First-principles data

LaCuCoGe2 (I-4m2) was studied in PET-OMat-S (machine-learned potential), where its energy of formation equals -0.52 eV/atom.

SnCuS2 (P4mm) was studied in LDA (remark: doubtful: it includes the strain energy of another functional's geometry), where its energy of formation equals -0.26 eV/atom.

Within PET-OMat-S (machine-learned potential), ordered In0.75Ga0.25N (C2/m) is found to have an energy of formation of 0.22 eV/atom.

MgCdZn2O4 (Amm2) was studied in PBE+D3, where its energy of formation equals -1.62 eV/atom.

HfVTi2Si8 (Cm) was studied in GGA-PBE (remark: doubtful: it includes the strain energy of another functional's geometry), where its energy of formation equals -0.47 eV/atom.

Within GGA-PBEsol, anti-Ruddlesden-Popper Sr4Sb2O (I4/mmm) is found to have an energy of formation of -1.63 eV/atom.

Within r²SCAN, TaZrN (P31m) is found to have an energy of formation of -1.23 eV/atom.

Within PET-OMAD-S (machine-learned potential), Cd3Hg3S3TeSe2 (P31m) is found to have an energy of formation of -0.34 eV/atom.

In the lab, SrPbO3 (Pnma) shows a formation enthalpy of -949.4 kJ/mol, or -1.968 eV/atom (powder, 298.15 K, isoperibol solution calorimetry in 6M HCl). strontium plumbate (SrPbO3) (Cmcm) was studied in LDA (remark: doubtful: it includes the strain energy of another functional's geometry), where its energy of formation equals -2.08 eV/atom.

When Al2Cu (I4/mcm) is measured, the formation enthalpy is -9.75 kcal/mol (298 K). Within rev-vdW-DF2, fluorite-type Al2Cu (Fm-3m) (remark: doubtful: it includes the strain energy of another functional's geometry) is found to have an energy of formation of -0.20 eV/atom.

AlIn2GaAs4 (P-42m) was studied in GGA-PBEsol, where its energy of formation equals -0.27 eV/atom.

Li3AgC2O6 (P1) was studied in SevenNet-0 (machine-learned potential), where its energy of formation equals -1.61 eV/atom.

Within GGA-PBEsol, B3NP2 (Imm2) is found to have an energy of formation of -0.43 eV/atom.

ordered HgS0.5Te0.5 (R3m) was studied in LDA (remark: doubtful: it includes the strain energy of another functional's geometry), where its energy of formation equals -0.17 eV/atom.

Within GGA-PBEsol, HfZrGe2O8 (I-4) is found to have an energy of formation of -2.66 eV/atom.

Within GGA-PBEsol, Ti2CO (R-3m) is found to have an energy of formation of -1.87 eV/atom.